Calculated properties

Q: What does DFT-HSE06 give for Fe4CoPd2Ni (I4/mmm) (+1.2% biaxial strain in the (001) plane)?
A: The theoretical bandgap energy is 0.00 eV.

Q: What does PBEsol0 give for H$_{6}$PdRb$_{2}$ (No. 225) (biaxially strained by +1% in the (001) plane, cell otherwise fixed)?
A: The theoretical bandgap energy is 5.19 eV.

Task: estimate the DFT-HSE06 result for AsO$_{8}$Sc$_{2}$V (No. 82).
Answer: theoretical bandgap energy 4.12 eV

Q: What does rMS-RPBEl give for BiKMg$_{2}$RbSb (No. 25)?
A: The theoretical bandgap energy is 1.18 eV.

Q: What does DFT-HSE06 give for Pb$_{3}$Se$_{5}$TeZn$_{3}$ (No. 156)?
A: The theoretical bandgap energy is 0.84 eV.

Q: What does GW (G0W0@r2SCAN) give for molybdenum trioxide (No. 63) (uniaxial strain ∥ [100]: -2%)?
A: The theoretical bandgap energy is 0.66 eV.
Experimentally, unstrained MoO3 (orthorhombic alpha-MoO3, Pnma) has a band gap of 3.2 eV.

Task: estimate the HSE12s result for AgBeNaSe$_{4}$Si (No. 82) (I-4 ordered phase, 100% dissimilar pairs).
Answer: theoretical bandgap energy 2.80 eV

Q: What does DFT-HSE06 give for Co$_{3}$GaTi$_{2}$ (No. 166)?
A: The theoretical bandgap energy is 0.00 eV.

Task: estimate the DFT-HSE06 result for Al$_{4}$As$_{4}$BSb (No. 160) (with the lattice vectors of Ga$_{4}$BAs$_{4}$Sb).
Answer: theoretical bandgap energy 0.00 eV

Task: estimate the r2SCAN+rVV10 result for Mo$_{3}$S$_{8}$Ta (No. 44) (with the lattice vectors of TaMo$_{3}$Se$_{8}$).
Answer: theoretical bandgap energy 0.00 eV

Q: What does HSEsol give for Ba$_{3}$CaSe$_{4}$ (No. 123)?
A: The theoretical bandgap energy is 2.66 eV.

Task: estimate the DFT-r2SCAN result for Cu$_{4}$HfMg (No. 216).
Answer: theoretical bandgap energy 0.00 eV

Task: estimate the DFT-PBEsol result for CTa$_{3}$ (No. 63) (with the lattice vectors of V$_{3}$C).
Answer: theoretical bandgap energy 0.00 eV

Q: What does DFT-HSE06 give for Mn$_{2}$NbW (No. 123) (P4/mmm ordered phase, 33% dissimilar pairs)?
A: The theoretical bandgap energy is 0.00 eV.

Task: estimate the LC-ωPBE result for Ag$_{2}$Cl$_{6}$Te (No. 148) (+0.5% biaxial strain parallel to (11-20)).
Answer: theoretical bandgap energy 8.08 eV

Task: estimate the r2SCAN+D3(BJ) result for C$_{6}$H$_{4}$ClNO$_{2}$ (No. 1).
Answer: theoretical bandgap energy 3.46 eV

Task: estimate the HSE06+D3 result for C$_{10}$H$_{10}$Cl$_{2}$HgN$_{6}$O$_{2}$ (No. 2).
Answer: theoretical bandgap energy 3.92 eV

Q: What does DFT (LDA) give for BiTeY (No. 129)?
A: The theoretical bandgap energy is 0.00 eV.

Q: What does DFT-PBEsol give for Pb2HgSTeSe (Cm)?
A: The theoretical bandgap energy is 0.15 eV.

Task: estimate the DFT-HSE06 result for CrMo$_{3}$V$_{8}$ (No. 12) (+1.5% biaxial strain parallel to (100)).
Answer: theoretical bandgap energy 0.00 eV

Q: What does DFT-r2SCAN give for Cu$_{2}$La$_{3}$Sn$_{4}$ (No. 12) (-1% biaxial strain parallel to (100))?
A: The theoretical bandgap energy is 0.00 eV.

Q: What does DFT-r2SCAN give for CrMoN2 (P4/mmm) (at 9 GPa) (remark: doubtful)?
A: The theoretical bandgap energy is 0.00 eV.

Q: What does DFT (LDA) give for Ag$_{2}$C$_{2}$O$_{6}$Pb (No. 147)?
A: The theoretical bandgap energy is 2.68 eV.

Q: What does HSE12s give for FeInO4 (I41md) (on the lattice of FeAlO4)?
A: The theoretical bandgap energy is 1.32 eV.